HSE06 predicts that ordered Mg0.25Zn0.75Te in I-42m has a computed electronic band gap of 2.35 eV. Experiment gives Mg0.25Zn0.75Te (alloy, F-43m) a band gap of 2.4 eV (UV-vis-NIR transmittance).
HSE06 gives ZnIn2Te4 in I-4 a computed electronic band gap of 1.71 eV. As measured, it has a band gap of 1.4 eV (roughly, a direct gap, at an unstated temperature, by optical absorption).
HSE06 predicts that MgCrP2O7 in C2 has a computed electronic band gap of 4.16 eV.
DD-RSH-CAM with spin-orbit coupling predicts that CaCd7Te8 in F-43m has a computed electronic band gap of 1.86 eV.
HSE06 with spin-orbit coupling gives HfO2 in P42/nmc a computed electronic band gap of 6.37 eV. Experimentally, HfO2 (phase not stated) has a band gap of 6.0 eV.
HSE06 predicts that Ba2VO4 in P2_1/c has a computed electronic band gap of 2.57 eV.
HSE06 predicts that BaAu2SiSe4 in I222 has a computed electronic band gap of 1.55 eV.
an optimally tuned hybrid with spin-orbit coupling gives Mg2HgF6 in P-31m a computed electronic band gap of 7.83 eV.
r2SCAN gives SrGeO3 in P-1 a computed electronic band gap of 4.22 eV. In experiments on SrGeO3 (cubic perovskite, Pm-3m), the band gap is 2.7 eV.
an optimally tuned hybrid with spin-orbit coupling predicts that Mg2Ga2Te2Se3 in P-3m1 has a computed electronic band gap of 1.97 eV.
HSE06 gives KNa2VO4 in I-42m a computed electronic band gap of 5.55 eV.
r2SCAN predicts that LuB2C2 in P4/mbm has a computed electronic band gap of 0.00 eV. As measured, LuB2C2 (phase not stated) has a band gap of 0 eV (a metal, no gap).
HSE06 predicts that Ca4MnSe5 in I-4 has a computed electronic band gap of 3.41 eV.
GW (G0W0 from r2SCAN) gives ScInTe3 in Cmc2_1 (start: r²SCAN) a computed electronic band gap of 1.48 eV.
r2SCAN+rVV10 predicts that Sr2CdSbP in Cmc21 has a computed electronic band gap of 0.76 eV.
r2SCAN predicts that ZrAu3 in Pmmn has a computed electronic band gap of 0.00 eV.
DD-r2SCANH with spin-orbit coupling gives InSbO4 in P2/c a computed electronic band gap of 4.01 eV.
HSEsol predicts that CdZn2Te3 in Cc has a computed electronic band gap of 1.94 eV.
DD-r2SCANH predicts that Ba3Tm4O9 in R3 (remark: 4f levels left out) has a computed electronic band gap of 6.21 eV.
DD-r2SCANH predicts that ErYAl2O6 in Pmc2_1 (remark: 4f levels left out) has a computed electronic band gap of 8.83 eV.
HSE06 predicts that TbCrO4 in I41/amd (remark: 4f levels left out) has a computed electronic band gap of 2.02 eV.
HSE06 predicts that La2ThS5 in Pnma has a computed electronic band gap of 2.26 eV.
TASK predicts that ordered Mg0.25Cd0.25Zn0.5Te in I-42m has a computed electronic band gap of 2.69 eV.
r2SCAN+U predicts that Ca3Fe2Zr2SiO12 in I4_1/acd has a computed electronic band gap of 3.26 eV.
HSE06 gives CoP2 in P21/c a computed electronic band gap of 0.77 eV. Experimentally, it has a band gap of 0.34 eV (powder, temperature dependence of resistivity).
HSE06 predicts that In6S7 in P2_1/m has a computed electronic band gap of 0.69 eV. Experiment gives it a band gap of 0.64 eV (single crystal, electrical conductivity and Hall coefficient against temperature).
HSE06 predicts that BiSbTeSe2 in R3m has a computed electronic band gap of 0.74 eV. Experiment gives BiSbTeSe2 (tetradymite solid solution, R-3m) a band gap of 0.3 eV (77 K, scanning tunneling spectroscopy).
HSE06 gives ordered Mg0.125Zn0.875O in P3m1 a computed electronic band gap of 2.84 eV.
r2SCAN gives alpha-SrCN2 a computed electronic band gap of 4.01 eV.
r2SCAN gives Y3In2Ga3O12 in Ia-3d a computed electronic band gap of 3.53 eV. Experimentally, Y3In2Ga3O12 (Ia-3d) has a band gap of 4.96 eV (powder, Cr3+-doped phosphor host).
r2SCAN predicts that CaRu2C2 in Fddd has a computed electronic band gap of 0.00 eV.
vdW-DF-cx gives ordered Sn0.5Ge0.5Se in Pmc2_1 a computed electronic band gap of 0.51 eV.